Simulation summary

- KTi3Bi5 (P6/mmm, hexagonal): r²SCAN+rVV10 formation enthalpy -0.3 eV/atom
- Fe6GeB2 (112) (Immm, orthorhombic): r2SCAN work function Φ 4.6 eV
- YCo4B4 (P4_2/nmc, tetragonal): r2SCAN formation enthalpy -0.4 eV/atom
- Sr2GdRuO6 (P21/c): HSE06 HSE06 band gap reduction on ferromagnetic spin alignment 0.13 eV, Eg (HSE06, FM) 2.27 eV
- 2H delafossite YCuO2: HSE06 theoretical direct gap Eg^dir 4.06 eV
- Zr8Co2N (C2/m): r2SCAN V/N 19 Å^3/atom
- RuPS (P213), (110) surface: r²SCAN+rVV10 work function Φ 5.1 eV
- TiFe6Ge6 (P6/mmm, hexagonal): r2SCAN largest atomic magnetic moment 2.51 μ_B, μ_0M_s 0.00 T, magnitude of the spin polarisation P at the Fermi energy 0.00 %, energy advantage of parallel spin alignment over the best alternative arrangement -31 meV per magnetic atom [experiment: ordered moment 1.68 μB (for Fe, 2 K, powder neutron diffraction)]
- wurtzite BP (P63mc): r2SCAN B0 170 GPa [experiment: BP (F-43m): bulk modulus 173 GPa]
- RbHCl2 (I4/mcm): diffusion Monte Carlo on cohesion (with LDA's fixed nodes, against r²SCAN) DMC correction to the cohesive energy 0.03 eV/atom
- KInSe2 (I4/mcm): r²SCAN+rVV10 formation enthalpy -1.1 eV/atom
- TiMnFe4 (F-43m), (110) surface: r2SCAN surface energy 2.3 J m⁻²
- Ag2ZrTeO6 (R3, rhombohedral): r2SCAN net magnetization 0.0 Bohr magnetons per atom
- Ca6Zn2N (Fm-3m, cubic): r2SCAN (remark: the magnetic order is undecided) net magnetization 0.1 Bohr magnetons per atom
- Mg3Al2Se6 (R3, rhombohedral): r2SCAN formation enthalpy -1.2 eV/atom
- Ga8BiAs7 (110) (F-43m, cubic): r2SCAN surface energy 0.6 J m⁻²
- ZnSiAsP (I212121): r²SCAN+rVV10 mass per unit volume 4.14 g/cm3, energy relative to competing phases 8 meV/atom, atomisation energy per atom 3.60 eV/atom
- Ni3B (Pnma), (101) surface, no spin: r2SCAN work function Φ 4.7 eV
- Mg2ZnP2 (P3m1): G0W0 with the Wannier-Mott model (from r²SCAN) (remark: estimated for the indirect exciton, with the direct one at 2.36 eV, and with the binding by the Wannier-Mott model) theoretical G0W0+BSE optical gap 1.87 eV
- Sb2S (P-3m1, trigonal): HSE06 theoretical energy gap 0.0 eV
- AgMg2GaS4 (I-42m, tetragonal): r2SCAN formation enthalpy -1.1 eV/atom
- BaAu3Sb (P4/nmm), (100) surface: r2SCAN work function Φ 3.7 eV
- orthorhombic ZnSnN2 (320) (Pna2_1, orthorhombic): r²SCAN+rVV10 (remark: may be polar) surface energy 1.9 J m⁻²
- CuAuSn (I4/mmm, tetragonal): r2SCAN V/N 18 Å^3/atom